With PET-OMAD-S (machine-learned potential), we obtain for Hf3TiO8 (space group P-4m2) an average volume per atom of 10.6 Å³/atom.
With r2SCAN meta-GGA, we obtain for YScInN<sub>3</sub> (space group I4mm) (-1% biaxial strain in the (100) plane) an average volume per atom of 12.8 Å³/atom.
With DFT (PBE), we obtain for BST50 (BaSrTi<sub>2</sub>O<sub>6</sub>) (space group P4mm) (-1.6% biaxial strain in the (001) plane) an average volume per atom of 12.8 Å³/atom.
Calculations on Zr<sub>5</sub>Fe<sub>2</sub>B<sub>2</sub>C<sub>5</sub> (space group Cmmm) with DFT (PBE) yield an average volume per atom of 12.0 Å³/atom.
Calculations on Hg3Zn3TeS2Se3 (space group P31m) with Stillinger-Weber (force field) yield an average volume per atom of 25.2 Å³/atom.
With DFT-LDA, we obtain for barium sulfite (BaSO<sub>3</sub>) (space group P2<sub>1</sub>/m) an average volume per atom of 15.1 Å³/atom.
Measurements on Mn3Si (Fm-3m) find a volume of 11.71 Å³/atom (diffraction). Calculations on Mn3Si (space group Fm-3m) with DFT (PBEsol) (remark: doubtful) yield an average volume per atom of 10.8 Å³/atom.
Calculations on Sn<sub>2</sub>CSi (space group P2<sub>1</sub>/m) with MACE-MPA-0 (machine-learned potential) yield an average volume per atom of 21.4 Å³/atom.